First-principles data

* ordered Mg0.25Hg0.75 (Pm-3m): PBEsol average volume per atom 21.6 Å^3/atom
* PtCo3Ge2Si2 (Pm), uniaxially strained by +1% along [001]: r²SCAN average volume per atom 13.1 Å^3/atom
* Na8MnAs4 (Fd-3m): PBE magnetic moment 0.00 Bohr magnetons per atom
* ZrHf5C6 (C2/m): PBE DOS near EF (about ±0.4 eV) 0.147 states/eV per atom
* NbWHf2O8 (Cm): PET-OMat-S (machine-learned potential) (remark: doubtful: it relaxed to a cell whose proportions differ from the given one's by over 8%) arithmetic mean of the Voigt and Reuss shear moduli 37.32 GPa, polycrystalline Young's modulus (Hill) 104.8 GPa, Poisson's ratio νH in the Hill approximation 0.404, longitudinal sound speed in the polycrystalline material 5.545 km s⁻¹, shear sound speed (polycrystalline) 2.225 km s⁻¹, Debye temperature from elastic wave velocities 311.4 K
* Ni3Ag2CuSn2 (Pmm2), +1% (001) biaxial strain: MACE-MPA-0 (machine-learned potential) (remark: doubtful: it relaxed to a cell whose proportions differ from the given one's by over 8%) strain-induced change in total energy 0.216 meV atom⁻¹, average of the two in-plane principal stresses (tension taken as positive) 0.206 GPa
* SrAg4As2 (R-3m): revPBE DOS near EF (about ±0.2 eV) 0.082 states/eV per atom
* hcp Mn (P63/mmc), external pressure of 6 GPa: WC DOS near EF (about ±0.2 eV) 1.325 states/eV per atom
* MgZn3O4 (P3m1), -1% uniaxial strain along [0001]: PBEsol calculated smallest direct gap 1.126 eV; vs lab value: MgZn3O4 (alloy, P63mc): band gap = 3.83 eV (film, optical absorption)
* KCuH2O2 (C2), external pressure of 5 GPa: PBE+D3(BJ) (remark: doubtful) harmonic average of the effective mass of holes over crystal directions 3.604 mₑ
* GeSc2TeS3 (Imm2), +1.2% (001) biaxial strain: LDA unit-cell parameter a 5.396 Å, b 5.444 Å, unit cell dimension c 10.31 Å, ρ_calc 4.238 g/cm3, mean NN distance 2.467 Å, minimum distance from Te to its nearest neighbors 2.742 Å
* ScTaO4 (Cmc21), uniaxially strained by -1.5% along [010]: r²SCAN strain-induced change in total energy 1.044 meV atom⁻¹, applied uniaxial stress (σ > 0 for tension) -1.489 GPa
* Mg3Zn2O5 (R-3m), +1.12% shear strain between [1-100] and [11-20]: vdW-DF2 calculated smallest direct gap 2.313 eV
* zinc-blende ZnS, uniaxially strained by +1% along [111]: MACE-MPA-0 (machine-learned potential) average volume per atom 20.3 Å^3/atom; vs lab value: unstrained ZnS (F-43m): volume = 19.09 Å³/atom (diffraction)
* CoAgNi (P3m1), uniaxially strained by -1.5% along [0001]: r²SCAN (remark: doubtful) magnetic moment 0.00 Bohr magnetons per atom
* TiSnSe4, freestanding sheet: PBEsol minimum optical phonon frequency ω_min at the Γ point (imaginary modes negative) 13.70 cm^-1
* SrAl2SnO6 (R3): PBE electron effective mass 0.34 mₑ
* Ta2O5 (Cmmm): MS2 (remark: doubtful: it includes the strain energy of another functional's geometry) formation energy per atom -2.93 eV per atom; vs lab value: Ta2O5 (β): formation enthalpy = -489 kcal/mol (powder, 298.15 K, combustion bomb calorimetry)
* PtCu3 (C2/m), +4.5% [100]/[010] shear strain: PET-MAD-S 1.6 (machine-learned potential) strain-induced change in total energy 4.683 meV atom⁻¹, shear component of the stress tensor 2.726 GPa
* AgSe3 (Im-3m): PET-OMat-S (machine-learned potential) average volume per atom 21.5 Å^3/atom
* NiSnO3 (R3c): rigid-ion Morse (force field) average volume per atom 11.1 Å^3/atom
* W2MoO9 (Cmmm), +3.6% biaxial strain in the (001) plane, other dimensions held: HSE06@PBE calculated smallest direct gap 2.260 eV
* 24R-SiC (R3m), +3% (0001) biaxial strain: MEAM (force field) strain-induced change in total energy 30.50 meV atom⁻¹, average of the two in-plane principal stresses (tension taken as positive) 15.00 GPa
* Ho2Gd2B2C3 (Pbam): PBE+U unit-cell parameter a 6.757 Å, b 12.50 Å, unit cell dimension c 3.647 Å